Computed values

MgPd5 intermetallic in Cmmm, no. 65, biaxial ε∥ = -1.2%, (001) plane by DFT-HSE06 -> wavenumber of the lowest-lying optical phonon at the Brillouin zone centre (negative if imaginary) 110.3 cm^-1
Ba2CuNiO4 (barium copper nickel oxide) in C2/m, no. 12, (001) biaxial strain, ε∥ = -3%, ε⊥ = 0 by r2SCAN+rVV10 -> total magnetic moment per atom 0.12 μB per atom
Sn4TiS4Se6 in P3m1, no. 156 by HSE06+D3(BJ) -> calculated band gap 0.88 eV
delafossite AgAlO2 in R-3m, no. 166 by PBEsol on HSE06 bands+SOC -> directionally averaged electron mobility at 300 K 102.7 cm²/(V s), 300 K electron mobility parallel to the basal plane 61.37 cm²/(V s), c-axis electron mobility at 300 K 185.4 cm²/(V s)
CaHe2TiF6 in Fm-3m, no. 225 by DD-RSH-CAM -> calculated minimum direct band gap 12.04 eV
Rb2LiIrBr6 (rubidium lithium iridium bromide) in P-3m1, no. 164 by rev-vdW-DF2 -> E_f -1.40 eV atom⁻¹
Ge2Si2C in R3m, no. 160, biaxial ε∥ = +1.2%, (0001) plane by optB88-vdW -> near-Fermi-level density of states (DOS, window half-width ≈ 0.2 eV) 0.114 states/eV per atom
ordered InP0.5As0.5 in P3m1, no. 156, biaxial ε∥ = -1.2%, (0001) plane by GFN1-xTB (tight binding) -> V/N 26.9 Å³/atom
Ti2MoC (titanium molybdenum carbide) in C2/m, no. 12, fixed Ti2NbC cell by rev-vdW-DF2 -> near-Fermi-level density of states (DOS, window half-width ≈ 0.2 eV) 0.979 states/eV per atom, average Fermi velocity 2.812 10⁵ m/s
HRhS2 in Pmn21, no. 31, biaxial ε∥ = -2%, (010) plane by rVV10 -> wavenumber of the lowest-lying optical phonon at the Brillouin zone centre (negative if imaginary) 94.99 cm^-1
alpha-SnS, biaxial ε∥ = +1.5%, (001) plane by MACE-MPA-0 (machine-learned potential) -> E(ε) − E(0) 0.904 meV atom⁻¹, half-trace of the in-plane stress tensor (compression negative) 0.368 GPa
Na2PdO2 (sodium palladium oxide) in Cmc21, no. 36 by DFT-r2SCAN -> density 4.753 g/cc, mean nearest-neighbour distance 2.150 angstrom, unit-cell edge length a 3.024 angstrom, lattice parameter b 10.23 angstrom, cell length c 8.329 angstrom, mean distance between the Na site and its first-shell neighbors 2.327 angstrom [experimental value: Na2PdO2 (orthorhombic): density 4.6 g/cm³ (X-ray density, X-ray diffraction)]
Hf2PtNiGe2 (hafnium platinum nickel germanide) in P-4m2, no. 115 by PET-OMat-S (machine-learned potential) -> G_Hill 69.33 GPa, Young's modulus E in the Hill approximation 179.2 GPa, elastic modulus C11 237.1 GPa, elastic modulus C12 81.96 GPa, elastic modulus C13 107.7 GPa, elastic modulus C33 225.5 GPa
CsSbCl6 in R-3, no. 148 by rSCAN -> calculated band gap 2.43 eV
calcium ferrite-type SrIn2O4, biaxial ε∥ = +1.6%, (001) plane by DFT-PBEsol (remark: without LO-TO splitting) -> highest phonon wavenumber at q = 0 (without LO–TO splitting) 587 cm^-1
Ta2CrIr in P4/mmm by RPA@r2SCAN -> E_f -0.33 eV atom⁻¹
ordered Mo0.5W0.5O3 in Cmm2, no. 35 by DFT-PBEsol (remark: doubtful) -> static εr 21.3
K2MgC2O6 in R-3m, no. 166 by DFT-PBEsol (remark: without LO-TO splitting) -> highest phonon wavenumber at q = 0 (without LO–TO splitting) 1434 cm^-1
TiSi (titanium silicide) in P4/mmm, no. 123, fixed TiAl cell by HSE12+SOC -> calculated band gap 0.00 eV [experimental value: unstrained TiSi (Pnma): band gap 0 eV (metallic, no gap)]
pyrite-type OsO2 by DFT-r2SCAN -> V/N 9.8 Å³/atom [experimental value: OsO2 (P42/mnm): volume 10.75 Å³/atom (diffraction)]
CdGaSbTe in R3m by DFT-PBEsol -> compression modulus 45 GPa
Sc3In2AlN6 (scandium indium aluminum nitride) in P2/m, no. 10 by DFT (LDA) -> V/N 10.9 Å³/atom
SnHfS2Se2 in C2, no. 5 by DFT-PBEsol -> E_f -0.71 eV atom⁻¹
ScAl3Ga2N6 (scandium aluminum gallium nitride) in P3m1, no. 156 by DFT-PBEsol -> elastic modulus C13 107.1 GPa, elastic modulus C33 330.4 GPa, elastic modulus C44 64.83 GPa, Poisson's ratio (Hill) 0.296, polycrystalline P-wave velocity 8.399 km/s, polycrystalline shear wave velocity 4.519 km/s
ZnLaSn intermetallic in P4/nmm, no. 129, fixed MgLaSn cell by DFT-PBEsol -> phonon-limited in-plane resistivity ρab at 300 K 87.83 micro-ohm cm, ρph(300 K) along c 214.1 micro-ohm cm, λep 0.920, electron mean free path at 300 K 2.001 nm
AgCuSc2S4 in I-42m by DFT-r2SCAN -> E_f -1.34 eV atom⁻¹
KNaAsH in P3m1, no. 156, fixed KNaPH cell by DFT (LDA) -> calculated band gap 0.69 eV
Y2Ni2Te (yttrium nickel telluride) in P-6m2, no. 187, biaxial ε∥ = -1%, (0001) plane by revTPSS -> near-Fermi-level density of states (DOS, window half-width ≈ 0.2 eV) 1.161 states/eV per atom
K2AgOBr in P4/mmm, no. 123 by DFT-r2SCAN -> conduction-band effective mass 0.35 m₀
YZr4O9 (yttrium zirconium oxide) in P1, no. 1, pressurized to 2.5 GPa by DFT-HSE06 -> calculated band gap 0.00 eV
Ru2NiAl3 intermetallic in P4/mmm, no. 123, fixed Ru2RhAl3 cell by DFT-HSE06 -> near-Fermi-level density of states (DOS, window half-width ≈ 0.2 eV) 0.316 states/eV per atom
V3Te2 (vanadium telluride) in I4/mmm, no. 139 by optB88-vdW (remark: doubtful: it includes the strain energy of another functional's geometry) -> E_f -0.18 eV atom⁻¹